Calculated properties

Within SCAN, B1 lead(II) telluride is found to have a volume of 34 Å³ per atom. When it is measured, the volume is 33.73 Å³/atom (diffraction).

Within rev-vdW-DF2, PbSb2Te4 [R-3m, rhombohedral] (+4.5% (0001) biaxial strain) is found to have a volume of 35 Å³ per atom.

SnNiAg2 [F-43m, cubic] was studied in MACE-MPA-0 (machine-learned potential), where its volume equals 17 Å³ per atom.

Within DFT (PBEsol), Mg2LaPt9 [R-3m] is found to have a volume of 18 Å³ per atom.

Al2SeS [P-6m2] (+1.5% biaxial strain in the (0001) plane) was studied in PBE+D3(BJ), where its volume equals 23 Å³ per atom.

Within DFT (PBE), Sn5S4Se [I4/mmm, tetragonal] is found to have a volume of 26 Å³ per atom.

ZnMgSiGeO6 [R3, rhombohedral] (-3% (0001) biaxial strain) was studied in rigid-ion Morse (force field), where its volume equals 9 Å³ per atom.

Mo2SSeTe2 [P3m1, trigonal] was studied in rev-vdW-DF2, where its volume equals 22 Å³ per atom.

Within PET-OMat-S (machine-learned potential), MoWTa [Fmm2, orthorhombic] (-1.6% (001) biaxial strain) is found to have a volume of 16 Å³ per atom.

SnAg [P6_3/mmc, hexagonal] was studied in LAK, where its volume equals 26 Å³ per atom.

Within DFT (PBE), Al2Co15Pr2 [R-3m, rhombohedral] is found to have a volume of 13 Å³ per atom.

Within PET-OMat-S (machine-learned potential), PbSnS2 [R-3m] is found to have a volume of 26 Å³ per atom.

cobalt aluminide [P2_13, cubic] was studied in MACE-MPA-0 (machine-learned potential), where its volume equals 12 Å³ per atom.

In5Cl9 [R-3c] (-2.4% biaxial strain in the (0001) plane) was studied in DFT (PBEsol), where its volume equals 26 Å³ per atom. When unstrained In5Cl9 (R-3c) is measured, the volume is 28.01 Å³/atom (diffraction).

Within RPBE+D3, Be2Si [Fm-3m] (+0.5% biaxial strain in the (001) plane) is found to have a volume of 12 Å³ per atom.

PdCs2C2 [P-3m1, trigonal] was studied in PET-OMat-S (machine-learned potential), where its volume equals 30 Å³ per atom. Experiment gives it a volume of 29.02 Å³/atom (diffraction).